Calculated properties

According to MACE-MPA-0 (machine-learned potential), AuInCr₄Te₈ in #216 (remark: without LO-TO splitting) has a maximum zone-center phonon frequency (no LO-TO splitting) of 241 cm⁻¹. According to MACE-MPA-0+D3(BJ) (machine-learned potential), AgAuRe₂O₈ in #82 (remark: doubtful: it relaxed to a cell whose proportions differ from the given one's by over 8%; without LO-TO splitting) has a maximum zone-center phonon frequency (no LO-TO splitting) of 921 cm⁻¹. According to DFT (PBEsol), rutile titanium dioxide in #136 (-3% biaxial strain in the (001) plane, other dimensions held) (remark: without LO-TO splitting) has a maximum zone-center phonon frequency (no LO-TO splitting) of 877 cm⁻¹. Experimentally, unstrained TiO2 (rutile, P42/mnm) has a highest zone-centre phonon of 826 cm⁻¹ (Raman-active B2g mode). At the DFT (PBE) level, ordered Hf₀.₅Zr₀.₅O₂ in #109 (remark: without LO-TO splitting) shows a maximum zone-center phonon frequency (no LO-TO splitting) of 757 cm⁻¹. According to r2SCAN meta-GGA, ordered Mg₀.₅Cd₀.₅S in #160 (remark: without LO-TO splitting) has a maximum zone-center phonon frequency (no LO-TO splitting) of 340 cm⁻¹. According to PET-OMat-S+D3(BJ) (machine-learned potential), ordered W₀.₅Mo₀.₅S₀.₅Se₁.₅ in #8 (remark: without LO-TO splitting) has a maximum zone-center phonon frequency (no LO-TO splitting) of 398 cm⁻¹. According to DFT (PBEsol), ordered InAs₀.₂₅Sb₀.₇₅ in #38 (remark: without LO-TO splitting) has a maximum zone-center phonon frequency (no LO-TO splitting) of 193 cm⁻¹. According to DFT-LDA, LiIn₃ in #221 (remark: without LO-TO splitting) has a maximum zone-center phonon frequency (no LO-TO splitting) of 241 cm⁻¹. At the DFT (PBEsol) level, hcp Cu in P63/mmc (remark: without LO-TO splitting) shows a maximum zone-center phonon frequency (no LO-TO splitting) of 255 cm⁻¹. According to MACE-MPA-0 (machine-learned potential), GeZr2O6 in P-3m1 (remark: without LO-TO splitting) has a maximum zone-center phonon frequency (no LO-TO splitting) of 583 cm⁻¹. According to DFT (PBE), wurtzite magnesium sulfide in #186 (remark: without LO-TO splitting) has a maximum zone-center phonon frequency (no LO-TO splitting) of 328 cm⁻¹. As measured, MgS (Fm-3m) has a highest zone-centre phonon of 240 cm⁻¹ (infrared spectroscopy). At the DFT (PBEsol) level, Ge3Si3N8 in R3 (on the lattice of Zr3Si3N8) (remark: without LO-TO splitting) shows a maximum zone-center phonon frequency (no LO-TO splitting) of 822 cm⁻¹. At the r2SCAN meta-GGA level, YHg in #221 (remark: without LO-TO splitting) shows a maximum zone-center phonon frequency (no LO-TO splitting) of 98 cm⁻¹. At the PET-OMat-S (machine-learned potential) level, PtCu2Co2 in R3m (remark: without LO-TO splitting) shows a maximum zone-center phonon frequency (no LO-TO splitting) of 261 cm⁻¹. At the PET-MAD-S 1.6+D3(BJ) (machine-learned potential) level, a 2D form of HfSTe (+1.5% biaxial strain in its plane) (remark: without LO-TO splitting) shows a maximum zone-center phonon frequency (no LO-TO splitting) of 296 cm⁻¹. According to Tersoff (force field), SiGe₅ in #119 (at 3 GPa) (remark: without LO-TO splitting) has a maximum zone-center phonon frequency (no LO-TO splitting) of 452 cm⁻¹. At the DFT (PBEsol) level, TlGaS₂ (thallium gallium disulfide) in #140 (remark: without LO-TO splitting) shows a maximum zone-center phonon frequency (no LO-TO splitting) of 370 cm⁻¹. According to PET-OMat-S (machine-learned potential), ordered AlTe₀.₂₅Se₀.₅S₀.₂₅ in #8 (remark: without LO-TO splitting) has a maximum zone-center phonon frequency (no LO-TO splitting) of 433 cm⁻¹. At the DFT (PBEsol) level, rutile tungsten dioxide in #136 (remark: without LO-TO splitting) shows a maximum zone-center phonon frequency (no LO-TO splitting) of 742 cm⁻¹. According to PET-OMat-S (machine-learned potential), Ni₂Cu₃Al₃ in #12 (remark: without LO-TO splitting) has a maximum zone-center phonon frequency (no LO-TO splitting) of 373 cm⁻¹. At the SevenNet-l3i5 (machine-learned potential) level, ordered CsNbI₁.₅Br₁.₅ in #38 (remark: without LO-TO splitting) shows a maximum zone-center phonon frequency (no LO-TO splitting) of 282 cm⁻¹. According to DFT (PBEsol), HfGeO₄ (hafnium germanate) in #65 (on the lattice of TiGeO4) (remark: without LO-TO splitting) has a maximum zone-center phonon frequency (no LO-TO splitting) of 921 cm⁻¹. At the DFT (PBE) level, Cd₂HgS₃ in #156 (+2% biaxial strain in the (0001) plane, other dimensions held) (remark: without LO-TO splitting) shows a maximum zone-center phonon frequency (no LO-TO splitting) of 263 cm⁻¹. At the PET-MAD-S 1.6 (machine-learned potential) level, PtCd₃Se₃Te in #123 (remark: without LO-TO splitting) shows a maximum zone-center phonon frequency (no LO-TO splitting) of 175 cm⁻¹.